Calculated properties

Mn4P3 in C2/m
functional: PBEsol
remark: without LO-TO splitting
maximum zone-center phonon frequency (no LO-TO splitting): 506 cm-1

coronene (C₂₄H₁₂), pressure: 1 GPa
functional: rVV10
remark: without LO-TO splitting
maximum zone-center phonon frequency (no LO-TO splitting): 3141 cm-1

magnesium orthogermanate (Mg₂GeO₄) in P3̄m1, trigonal
functional: PBEsol
remark: without LO-TO splitting
maximum zone-center phonon frequency (no LO-TO splitting): 775 cm-1
measured: Mg2GeO4 (Fd-3m): highest zone-centre phonon 777 cm⁻¹ (powder, Raman)

Sr₂Ca₃Ni₂ in C2/m, monoclinic
functional: PET-OMat-S (machine-learned potential)
remark: without LO-TO splitting
maximum zone-center phonon frequency (no LO-TO splitting): 190 cm-1